* chalcopyrite AgInS2 (space group I-42d), Se substituting for Ag, 1 in 8: hybrid DFT (HSE06) calculated width of the largest electronic gap close to E$_F$ 1.055 eV, calculated highest occupied to lowest unoccupied eigenvalue gap 1.055 eV, total magnetization of the cell 1 μ_B, highest spin moment of any atom 0.444 μ_B [observed: undoped AgInS2 (I-42d): band gap 1.87 eV (300 K)]
* Cs$_2$MnSe$_2$ (cesium manganese selenide) (space group Ibam), neutral selenium self-interstitial (Se$_\text{i}$), 30-atom supercell: DFT (r2SCAN) (remark: not the ground state) calculated width of the largest electronic gap close to E$_F$ 1.640 eV, calculated highest occupied to lowest unoccupied eigenvalue gap 1.640 eV
* CsH$_2$I (space group Pmmn): HSEsol calculated width of the largest electronic gap close to E$_F$ 5.395 eV, calculated highest occupied to lowest unoccupied eigenvalue gap 5.395 eV
* thoreaulite (Ta$_2$SnO$_6$), niobium dopant on a tin site (Nb$_\text{Sn}$), substituted fraction x = 1/4: hybrid DFT (HSE06) calculated width of the largest electronic gap close to E$_F$ 1.878 eV, calculated highest occupied to lowest unoccupied eigenvalue gap 1.064 eV, total magnetization of the cell 3 μ_B
* ordered Mg$_{0.75}$Zn$_{0.25}$O (space group C2/c), neutral zinc-on-magnesium antisite defect (Zn$_\text{Mg}$) (site 2 of 2), 32-atom supercell: DSH calculated width of the largest electronic gap close to E$_F$ 6.586 eV, calculated highest occupied to lowest unoccupied eigenvalue gap 6.586 eV
* FrRb$_2$TaTe$_4$ (francium rubidium tantalum telluride) (space group I$\bar{4}$2m): DFT-PBEsol calculated width of the largest electronic gap close to E$_F$ 1.311 eV, calculated highest occupied to lowest unoccupied eigenvalue gap 1.311 eV
* CsK$_4$CuO$_2$Se (space group P4/mmm), zinc dopant on a copper site (Zn$_\text{Cu}$), substituted fraction x = 1/4: hybrid DFT (HSE06) calculated width of the largest electronic gap close to E$_F$ 1.668 eV, highest spin moment of any atom 0.093 μ_B
* Ba2Sc2O5 (space group Ima2), neutral Cu interstitial, 36-atom cell: hybrid DFT (HSE06) calculated width of the largest electronic gap close to E$_F$ 1.961 eV, calculated highest occupied to lowest unoccupied eigenvalue gap 1.413 eV, total magnetization of the cell 1 μ_B, highest spin moment of any atom 0.074 μ_B